Benchmark for O3-NaTiS2

Lattice constant c: calculated: DFT (PBE) 20.1 Å; DFT (r2SCAN) 19.96 Å | expt.: 20.6 Å (α-NaFeO2 type, hexagonal axes); 20.58 Å
Volume: calculated: DFT (r2SCAN) 18.35 Å³/atom; optB88-vdW 18.32 Å³/atom; MACE-MPA-0 (machine-learned potential) 18.34 Å³/atom; r²SCAN+rVV10 18.11 Å³/atom; DFT (PBEsol) 17.49 Å³/atom; DFT (PBE) 18.4 Å³/atom; SevenNet-l3i5 (machine-learned potential) 18.49 Å³/atom | expt.: 17.87 Å³/atom (diffraction)
Lattice constant a: calculated: DFT (r2SCAN) 3.533 Å; DFT (PBE) 3.564 Å | expt.: 3.469 Å (diffraction)